{"compound": "TlPdF3", "space_group": "Pm-3m, #221", "method": "BLYP", "calculated energy band gap [eV]": 0.0}
{"compound": "layered LiCrO2", "space_group": "R-3m", "system": "+1.6% uniaxial strain along [0001]", "method": "HSE03", "remark": "not the ground state", "calculated energy band gap [eV]": 3.8}
{"compound": "Ti3AuIn2", "space_group": "P4/mmm, #123", "system": "in the unit cell of Sc3AuIn2", "method": "DFT (LDA)", "calculated energy band gap [eV]": 0.0}
{"compound": "Hf3InP", "space_group": "Cmcm, #63", "system": "+2.4% strain applied along the [010] axis", "method": "DFT (r2SCAN)", "calculated energy band gap [eV]": 0.0}
{"compound": "Au3Ni4In2", "space_group": "C2/m, #12", "system": "biaxially strained by +2% in the (001) plane", "method": "hybrid DFT (HSE06)", "calculated energy band gap [eV]": 0.0}
{"compound": "Sc2In2P3F3", "space_group": "C2, #5", "system": "+3% strain applied along the [010] axis", "method": "sX-LDA", "calculated energy band gap [eV]": 0.9}
{"compound": "SnNi3", "space_group": "I4/mmm, #139", "method": "DFT (PBEsol)", "calculated energy band gap [eV]": 0.0, "measured": "SnNi3 (P63/mmc): band gap = 0 eV (a metal, no gap)"}
{"compound": "MnTe2", "space_group": "Cmce", "system": "-0.8% biaxial strain in the (001) plane", "method": "hybrid DFT (HSE06)", "calculated energy band gap [eV]": 0.0}
{"compound": "Mn7Co", "space_group": "R-3m, #166", "method": "hybrid DFT (HSE06)", "calculated energy band gap [eV]": 0.0}
{"compound": "YLuBi", "space_group": "P4/nmm, #129", "method": "DFT (PBEsol)", "calculated energy band gap [eV]": 0.0}
{"compound": "NbHfPt2S8", "space_group": "C2/m, #12", "method": "HSEsol", "calculated energy band gap [eV]": 0.0}
{"compound": "FeSbSe", "space_group": "P21/c, #14", "system": "biaxially strained by +2.4% in the (001) plane, cell otherwise fixed", "method": "hybrid DFT (HSE06)", "calculated energy band gap [eV]": 1.2}